ordered W0.25Mo0.75S2 (space group Pmm2, No. 25)
functional: DFT-LDA
computed direct band gap: 1.368 eV

ordered Sn0.25Ge0.25Si0.5O2 (space group P1, No. 1), -0.75% uniaxial strain along [001]
functional: GGA-PBEsol
computed direct band gap: 3.522 eV

Cu3MnNi4 (space group I4/mmm, No. 139)
functional: WC
electronic DOS in a window of about ±0.2 eV centered on the Fermi energy: 0.963 states/eV per atom
spin polarization around the Fermi energy: -21.25 %
max. atomic spin moment ms: 3.224 Bohr magnetons

ordered Zr0.4Ti0.6 (space group R-3m, No. 166)
functional: PET-OMat-S (machine-learned potential)
volume per atom: 19.4 Å^3/atom

MnW (space group R-3m, No. 166)
functional: GGA-PBEsol
remark: not the ground state
formation energy per atom: 0.38 eV per atom

ordered CdSe0.5Te0.5 (space group P3m1, No. 156), -3% uniaxial strain along [1-100]
functional: GGA-PBE
computed VBM–CBM gap: 0.17 eV

LiAuSn2 (space group P-3m1)
functional: TPSS
electronic DOS in a window of about ±0.2 eV centered on the Fermi energy: 0.355 states/eV per atom
Fermi-surface average of vF: 9.762 10⁵ m/s

AsAuK2 (space group Cmcm, No. 63), +1% biaxial strain in the (001) plane
functional: GGA-PBE
remark: doubtful
harmonic mean of the directional hole effective masses: 1.483 m₀

Cs2PtI6 (space group Fm-3m)
functional: DFT-LDA
computed VBM–CBM gap: 0.39 eV
measured: band gap 1.3 eV (powder, experimental gap)

AsNiPd (space group P-62m, No. 189)
functional: GGA-PBE
mass per unit volume: 9.301 g cm⁻³
mean nearest-neighbour distance: 2.519 Å
cell parameter a: 7.027 Å
unit-cell edge length c: 3.006 Å
⟨d⟩ from the Ni site to its 11 NNs: 2.743 Å
measured: AsNiPd (majakite): density 10.5 g/cm³ (calculated from cell, X-ray)

C3Ge13 (space group Cm, No. 8)
functional: MACE-MPA-0 (machine-learned potential)
arithmetic mean of the Voigt and Reuss shear moduli: 33.15 GPa
Young's modulus (Voigt–Reuss–Hill average): 88.48 GPa

AlAsFeN (space group P3m1, No. 156)
functional: PET-OMat-S (machine-learned potential)
remark: not the ground state
min. optical phonon freq. at Γ (imag. as negative): 97.34 cm⁻¹

C3Hf2NZr2 (space group R-3m, No. 166), +1% biaxial strain in the (0001) plane
functional: GGA-PBEsol
electronic DOS in a window of about ±0.2 eV centered on the Fermi energy: 0.154 states/eV per atom
strain energy Es: 4.016 meV atom⁻¹
half-trace of the in-plane stress tensor (compression negative): 5.322 GPa

ordered Sb2S1.5Te1.5 (space group Immm, No. 71)
functional: PET-OMat-S (machine-learned potential)
formation energy per atom: 0.10 eV per atom

BaHf2O6Pb (space group P4/mmm, No. 123)
functional: SevenNet-0 (machine-learned potential)
arithmetic mean of the Voigt and Reuss shear moduli: 87.03 GPa
Young's modulus (Voigt–Reuss–Hill average): 222.1 GPa
C11: 306.0 GPa
C12: 97.03 GPa
C13: 92.37 GPa
C33: 309.4 GPa

ordered Ti0.5Zr0.5Si2 (space group Amm2, No. 38)
functional: PET-OMat-S (machine-learned potential)
formation energy per atom: -0.59 eV per atom

sodium yttrium tetrafluoride (space group R-3m, No. 166)
functional: GGA-PBEsol
low-frequency dielectric constant: 9.6

NaCl-type indium(II) telluride, -1% uniaxial strain along [001]
functional: PBE+D3(BJ)
electronic DOS in a window of about ±0.2 eV centered on the Fermi energy: 0.467 states/eV per atom
Fermi-surface average of vF: 9.856 10⁵ m/s
strain energy Es: 0.882 meV atom⁻¹
σ (uniaxial, tension positive): -0.934 GPa

O6Sc2SrTi (space group R32, No. 155)
functional: MACE-MPA-0 (machine-learned potential)
remark: without LO-TO splitting
maximum zone-center phonon frequency (no LO-TO splitting): 729 cm⁻¹

O6SrTaYZn (space group F-43m, No. 216)
functional: GGA-PBE
electron effective mass m*: 0.78 m₀

ordered HfSe0.5Te1.5 (space group Pm, No. 6)
functional: PET-MAD-S 1.6 (machine-learned potential)
volume per atom: 30.9 Å^3/atom

Bi2Sc3V3 (space group Amm2, No. 38), at 2 GPa
functional: LAK
remark: doubtful
computed VBM–CBM gap: 0.00 eV

InPtZn (space group Imma, No. 74)
functional: PET-OMat-S (machine-learned potential)
bulk modulus K: 103 GPa

Co2Si2Zr (space group I4/mmm, No. 139)
functional: GGA-PBEsol
electronic DOS in a window of about ±0.2 eV centered on the Fermi energy: 0.513 states/eV per atom
direction-averaged Drude plasma frequency: 4.398 eV
ab-plane unscreened plasma frequency: 3.672 eV
intraband plasma energy for polarisation parallel to the c axis: 5.573 eV
ρ0λ averaged over transport directions: 12.34 10⁻¹⁶ Ω m²
bulk resistivity × MFP, basal plane: 16.35 10⁻¹⁶ Ω m²